Calculated properties

Calculations on Mn3Al2Sn in Cmmm with PET-OMat-S (machine-learned potential) yield a bulk modulus of 106 GPa.
Calculations on RuCs2Cl5Br in I4mm (-0.75% strain applied along the [100] axis) with AM05 yield a magnetic moment of 0.22 μB/atom.
Calculations on CoTeBr in P3m1 with LDA (remark: without LO-TO splitting) yield a highest zone-center phonon of 281 cm-1.
With HSE06+D3(BJ), we obtain for AlAsSiS in P3m1 a computed band gap of 1.75 eV.
Calculations on NaS in Cmce (+0.75% shear strain between [100] and [010]) with vdW-DF-cx yield a hole mass (harmonic mean over directions) of 1.546 m_e.
Calculations on Ga2MgO4 in Cmce with PBEsol yield a volume of 10.9 Å³/atom.
With r2SCAN, we obtain for Ga4InP3Sb2 in Imm2 (+0.8% strain applied along the [001] axis) a volume of 24.6 Å³/atom.
With GW (G0W0@r²SCAN), we obtain for SeO3 in P-42_1c (under 6 GPa pressure) a computed smallest direct gap of 5.101 eV.
Calculations on VTiZr4N6 in Amm2 with PET-OMat-S (machine-learned potential) yield a formation energy of -1.56 eV/atom.
Calculations on Hf3TiP4 in P-6m2 with PBEsol yield a formation energy of -1.34 eV/atom.
Calculations on Al4CuNi in P3m1 (ε_biax = -1% in the (10-10) plane) with PBEsol (remark: doubtful) yield an energy relative to the unstrained cell of 1.807 meV/atom.
With PBEsol, we obtain for CsS3 in P-1 a lattice constant a of 4.653 Å, a lattice constant b of 9.158 Å, a lattice constant c of 11.38 Å, a density of 3.159 g/cm³ and a mean distance to the nearest neighbour of 2.410 Å. In experiments on CsS3 (P-1), a = 4.658, b = 9.174, c = 11.537 Å (single crystal, 293 K, single-crystal X-ray diffraction, on the paper's own axes) and the density is 3.076 g/cm³ (triclinic).
Calculations on HgCu2SiSeTe3 in Cm (ε_biax = +1% in the (100) plane) with MACE-MPA-0 (machine-learned potential) yield a volume of 28.0 Å³/atom.
With MACE-MPA-0 (machine-learned potential), we obtain for MoO2 in Pa-3 (on the lattice of RuO2) a bulk modulus of 387 GPa.
Calculations on ZrCu2O3 in P2_1/m with r²SCAN+D3(BJ) yield a volume of 12.4 Å³/atom.
With r2SCAN, we obtain for CuPtCo3 in R3m (under 2.5 GPa pressure) a lattice constant a of 2.587 Å, a lattice constant c of 31.18 Å, a density of 12.01 g/cm³ and a mean distance to the nearest neighbour of 2.489 Å.
With BLYP+D3, we obtain for ordered In0.75Al0.25N in Cm a volume of 14.8 Å³/atom.
Calculations on CdIn2GeP4 in I-42m with MACE-MPA-0 (machine-learned potential) (remark: without LO-TO splitting) yield a highest zone-center phonon of 323 cm-1.
Calculations on ordered ZnS0.2Te0.8 in I-4 with PBEsol yield a formation energy of -0.46 eV/atom.
Calculations on pyrite-type SiO2 in Pa-3 with vdW-DF3-opt1 yield a Poisson's ratio (Hill average) of 0.217, a longitudinal speed of sound in a polycrystal of 11.81 km/s, a transverse speed of sound in a polycrystal of 7.099 km/s and an elastic Debye temperature of 1199 K. Measurements on SiO2 (amorphous) find a Poisson's ratio of 0.17 (glass), a transverse speed of sound of 3.76 km/s and a Debye temperature of 494 K (from elastic constants, calculated from average sound velocity). Measurements on SiO2 (amorphous, fused quartz) find a longitudinal speed of sound of 5.96 km/s.
With SCAN, we obtain for RaCrS2 in P4/nmm (no spin) a density of states within about 0.4 eV of the Fermi level of 1.407 states/eV per atom.
Calculations on NiOBr in Pmmn with r²SCAN+rVV10 yield a volume of 16.0 Å³/atom.
With HSE06+D3(BJ), we obtain for C3H5NS2 in P-1 a computed band gap of 3.89 eV.
Calculations on Zn3La5 in P6_3/mcm with OFR2 yield a density of states within about 0.4 eV of the Fermi level of 1.329 states/eV per atom.
Calculations on PbSnSe2 in Amm2 (+1% uniaxial strain along [010]) with r²SCAN+rVV10 yield a lattice constant a of 4.300 Å, a lattice constant b of 4.313 Å, a lattice constant c of 11.91 Å, a density of 7.277 g/cm³, a mean distance to the nearest neighbour of 2.761 Å and a shortest distance from Pb to its first shell of neighbours of 2.862 Å.
Calculations on HgSr2Ge in Fm-3m with HSE06 yield a median energy of the optical transitions of 0.719 eV.
With WC, we obtain for Cu8Hg in I4/mmm a density of states within about 0.2 eV of the Fermi level of 0.292 states/eV per atom.
Calculations on T′-CuLa2O4 in I4/mmm (+3.6% [001]/[110] shear strain) with PBEsol yield a computed band gap of 0.00 eV.
With PBEsol, we obtain for Ni4ScAs2 in P4_2/mnm a volume of 13.0 Å³/atom.
Calculations on SnPb2Se3 in P-3m1 with LAK yield a volume of 30.7 Å³/atom.
With rev-vdW-DF2, we obtain for In3GaTe2Se2 in R3m (-1.2% biaxial strain in the (0001) plane) a volume of 31.1 Å³/atom.
Calculations on chalcopyrite ZnGeP2 in I-42d (ε_biax = -1.5% in the (110) plane) with GAM yield a computed band gap of 1.58 eV. Measurements on unstrained ZnGeP2 (chalcopyrite, I-42d) find a band gap of 2.2 eV (298 K).